First-principles data

In6PSb5 (space group P-4m2); PBE; calculated density 5.303 g cm⁻³; mean distance to the closest neighbouring atom 2.810 Å; unit-cell parameter a 4.616 Å; c-axis length 19.52 Å; average P-site bond length (4 nearest neighbors) 2.679 Å
tin antimonide (space group P4/mmm, tetragonal), +1.5% uniaxial strain along [110]; PET-OMAD-S (machine-learned potential) (remark: without LO-TO splitting); top zone-centre optical mode 124 cm-1
InGa2SbAs2 (space group P3m1); PBE; calculated density 5.233 g cm⁻³; mean distance to the closest neighbouring atom 2.571 Å; unit-cell parameter a 4.284 Å; c-axis length 10.50 Å; average Sb-site bond length (4 nearest neighbors) 2.661 Å
YAu2 (space group I4/mmm, tetragonal), on the lattice of ScAu2; AM05; density of states within about 0.2 eV of the Fermi energy 0.329 states/eV per atom; average Fermi velocity 6.972 10⁵ m/s
ordered NiGe0.5Si0.5 (space group P21/m, monoclinic), +1.6% biaxial strain in the (100) plane, other dimensions held; PBEsol (remark: doubtful); strain-induced change in total energy 6.407 meV per atom
W3SeO12 (space group P4mm, tetragonal), at 4 GPa; rSCAN (remark: doubtful: the gap is so narrow that the bands may be crossed or inverted); computed direct gap Eg,dir 0.145 eV
ZnSiAs2 (space group I-42d), on the lattice of CdSiAs2; PBEsol; computed band-gap energy 0.26 eV; vs measured: unstrained ZnSiAs2 (I-42d): band gap 1.7 eV
TiMoN2 (space group P-3m1), on the lattice of ZrMoN2; PBE+SOC; average Fermi velocity 3.095 10⁵ m/s
ordered Hf0.5Zr0.5SeTe (space group P2/m, monoclinic); rVV10; density of states within about 0.2 eV of the Fermi energy 0.164 states/eV per atom
ordered Hg0.5Zn0.5PtF6 (space group P-1, triclinic); PET-MAD-S 1.6 (machine-learned potential) (remark: without LO-TO splitting); top zone-centre optical mode 609 cm-1
K4AgAuBiSb (space group Cm, monoclinic); SevenNet-0 (machine-learned potential) (remark: without LO-TO splitting); top zone-centre optical mode 170 cm-1
δ-tantalum mononitride; SCAN; cell volume per atom 10.5 Å³ per atom; vs measured: TaN (P6/mmm): volume 11.31 Å³/atom (diffraction)